manganese selenide (I-4m2), (110) biaxial strain, ε∥ = +2%, ε⊥ = 0; LDA; max. Γ phonon freq. (computed cell) 238.9 cm⁻¹; maximum site-projected spin moment 3.815 μB; strain energy 5.721 meV/atom; mean in-plane stress (negative in compression) 2.139 GPa
AlGa5As6 (Cm), uniaxial strain ∥ [001]: -0.8%; GFN1-xTB (tight binding); strain energy 0.322 meV/atom; uniaxial tensile stress (negative in compression) -0.580 GPa
NbTaAg2O6 (R3); PBE0@PBE; theoretical direct gap Eg,dir 4.752 eV
double perovskite ReMn2FeO6; r2SCAN; maximum site-projected spin moment 4.470 μB [observed: ordered moment = 4.86 μB (for Fe, 1.5 K, neutron powder diffraction)]
MnTiSr2O6 (P4/mmm); PBEsol (remark: not the ground state; doubtful); average DOS within approximately ±0.2 eV of the Fermi level 0.097 states/eV per atom; DOS spin polarization near EF 69.00 %
MoTa3 (P4/mmm), biaxially strained by -1.5% in the (001) plane; PET-OMAD-S (machine-learned potential) (remark: without LO-TO splitting); top zone-centre optical mode 214 cm⁻¹
fluorite-type CoSi2 (Fm-3m), -2% biaxial strain in the (001) plane; SevenNet-0 (machine-learned potential) (remark: without LO-TO splitting); top zone-centre optical mode 331 cm⁻¹
SnGeSe2, sheet, +4.8% biaxial strain in its plane; HSE06 (remark: doubtful); electron affinity (EA) 3.7 eV
tetragonal BaTiO3 (P4mm); PBE; mass density 5.767 g/cm^3; average distance from each atom to its closest neighbor 2.094 Å; a 3.997 Å; lattice parameter c 4.203 Å; shortest Ti nearest-neighbor distance 1.821 Å [observed: density = 6.017 g/cm³, a = 3.992, c = 4.027 Å (powder, 295 K, XRD peak positions)]
gallium antimonide (P6_3mc), with the lattice vectors of InSb; PBE; softest optical mode frequency at q = 0 (negative if unstable) 45.67 cm⁻¹
PtSi3P2 (P1); PET-OMat-S (machine-learned potential); ΔEf -0.4 eV atom⁻¹
CuNaSe (P4/nmm), uniaxial strain ∥ [110]: +2.4%; HSE06; theoretical band gap 1.3 eV
TiZrHf2O8 (C222), (001) biaxial strain, ε∥ = +3.6%, ε⊥ = 0; r2SCAN+D3(BJ); strain energy 40.92 meV/atom; mean in-plane stress (negative in compression) 12.77 GPa
monoclinic sodium hydroxide, uniaxial strain ∥ [100]: -2%; PBE; a 3.367 Å; lattice constant b 3.437 Å; lattice parameter c 6.008 Å; mass density 1.989 g/cm^3; average distance from each atom to its closest neighbor 1.428 Å; shortest Na–X distance (X in the first shell) 2.339 Å [observed: unstrained NaOH (Cmcm): density = 2.03 g/cm³]
alpha-cristobalite germanium dioxide; PET-OMat-S (machine-learned potential); softest optical mode frequency at q = 0 (negative if unstable) 56.40 cm⁻¹
AlGa4BN6 (P3m1); PET-OMat-S (machine-learned potential); V/N 11 A^3/atom